Computed values

With optB86b-vdW, we obtain for Ca2PbI6 (R-3m) a calculated density of 4.76 g/cc and a decomposition energy ΔE_d (compound minus competing phases) of 1 meV/atom. Calculations on Ba3WO6 (#225) with r²SCAN yield a hole effective mass in the heaviest direction of 3.53 m_0, a VB1–VB2 splitting at the VBM of 0.00 eV, a minimum CB to CB+1 separation ΔE_min around the CBM of 1.12 eV and a closest approach in energy of the top valence band to the next lower band around the VBM of 0.00 eV. Calculations on Cd2ZnSi2O7 (#113) with r²SCAN yield a hole effective mass in the heaviest direction of 12.74 m_0, a VB1–VB2 splitting at the VBM of 0.07 eV, a minimum CB to CB+1 separation ΔE_min around the CBM of 2.83 eV, a closest approach in energy of the top valence band to the next lower band around the VBM of 0.00 eV, a splitting between the spin-up and spin-down conduction band minima of 0.00 eV and a magnitude of the exchange splitting of the valence band edge of 0.00 eV. With HSE06, we obtain for SrAs2O6 (#162) a calculated smallest direct band-gap energy E_g,dir of 5.95 eV. With r²SCAN, of the electrons alone, at long wavelengths, we obtain for Sr2I3Br (P21) an optical birefringence of 0.010 and a refractive index of 1.896. Calculations on VOBr2 (#71) with r²SCAN+rVV10 yield an electron effective mass m* of 0.80 m_0. Calculations on Rb3(N3)F2 (#12) with r²SCAN yield a calculated density of 3.16 g/cc, a decomposition energy ΔE_d (compound minus competing phases) of 25 meV/atom and an E_coh per atom of 3.80 eV/atom. Calculations on BaMg2V2O8 (#142) with HSE06 yield a calculated E_g of 5.22 eV. Calculations on PbBi2S4 (#166) with r²SCAN, of the electrons alone, at long wavelengths yield an optical birefringence of 0.689 and a refractive index of 3.494. With r²SCAN, we obtain for Li2PdPb (#216) a maximum zone-center phonon frequency without the nonanalytic correction of 347 1/cm, a lowest optical phonon frequency of 119 1/cm and a root-mean-square vibrational frequency of 221 1/cm. Calculations on NaScF4 (#125) with GGA-PBEsol yield a net magnetic moment μ of 0.00 μB/atom. With r²SCAN, we obtain for Na2TaSbO6 (#14) an ε_inf of 4.22, a wavenumber of the lowest optical phonon at the Γ point of 80 1/cm, a highest zone-centre phonon wavenumber with the longitudinal-optical (LO) correction of 939 1/cm and a mean infrared-active phonon frequency of 112 1/cm. Calculations on LiSbO3 (R3c) with r²SCAN+rVV10 yield a ΔH_f of -1.89 eV/atom. With HSE06, we obtain for ZnTiN2 (#26) a calculated E_g of 3.45 eV. With a learned potential, quasi-harmonic to first order, on a structure that the potential relaxed and DFT didn't, we obtain for Mg3Rh5Si2 (#127) a thermal expansion coefficient along the c axis at 300 K from a machine-learned potential of 13.7 ppm/°C. With r²SCAN, we obtain for Mo2AlSi2 (#139) a ΔH_f of -0.24 eV/atom. Calculations on Zr2RuCu (#225) with PBEsol with the coupling to phonons yield a Sommerfeld coefficient of 12.17 mJ/(mol K²). Calculations on LiRuAs (#129) with GGA-PBEsol yield an intrinsic (phonon-limited) resistivity along the easy transport direction at 300 K of 16.15 μΩ·cm, a resistivity anisotropy ρ_max/ρ_min of 9.62, a phonon contribution to the electrical resistivity at 77 K (Ziman formula) of 3.32 μΩ·cm, a relative temperature coefficient of the electron-phonon resistivity, d(ln ρ)/dT, at 300 K of 0.37 % per K, a τ_Drude(300 K) of 21.3 fs and a plasma frequency (PBEsol) of 3.16 eV. Calculations on BeMoO4 (I-4) with HSE06 yield a calculated smallest direct band-gap energy E_g,dir of 5.70 eV. Calculations on KBiS2 (C2/c) with r²SCAN+rVV10 yield a net magnetic moment μ of 0.00 μB/atom. Calculations on ZrSiS (#129) with r²SCAN+rVV10 yield a volume per atom of 17.0 A^3/atom. In experiments on it, the volume is 16.95 Å³/atom (diffraction). With r²SCAN+rVV10, we obtain for GeP2S (#31) an electron effective mass m* of 0.37 m_0. Calculations on In2ZrS4Br2 (#12) with r²SCAN+rVV10 yield a calculated smallest direct band-gap energy E_g,dir of 1.91 eV. Calculations on Cs4ZrTe3Se (#62) (gap: HSE06, wavelength: 589, thickness: 500) with r²SCAN+rVV10 with independent particles and HSE06's gap, at long wavelengths yield a long-wavelength refractive index (IPA) of 2.09 and a zero-frequency birefringence at the independent-particle level of 0.033. With r²SCAN+rVV10, we obtain for NaPbLaCl6 (#143) a calculated density of 4.42 g/cc, a decomposition energy ΔE_d (compound minus competing phases) of -7 meV/atom and an E_coh per atom of 4.06 eV/atom. With HSE06, we obtain for SrSiN2 (#166) a calculated E_g of 1.37 eV. In the lab, SrSiN2 (P21/c) shows a band gap of 4.2 eV (powder, diffuse reflectance). Calculations on InGaTe2 (R3m) with HSE06+D3 yield a net magnetic moment μ of 0.00 μB/atom. Calculations on YCuTe2 (#11) with r²SCAN+rVV10 yield a ΔH_f of -1.04 eV/atom. Calculations on TlAgCdSe2 (#156) with an optimally tuned hybrid (PBE-based) yield a tuned short-range Fock exchange fraction α of 26.7 % and a spread of the Wannier function used for tuning of 4.69 Å². Calculations on Nb2MoAl (#131) with anisotropic Eliashberg theory in PBEsol yield a T_c (aniso. Eliashberg) of 20.0 K. With r²SCAN, we obtain for ZrNI (#15) an ε_inf of 5.70. Calculations on CaNbN2 (R-3m) with PBEsol with the coupling to phonons yield a Sommerfeld coefficient of 7.91 mJ/(mol K²).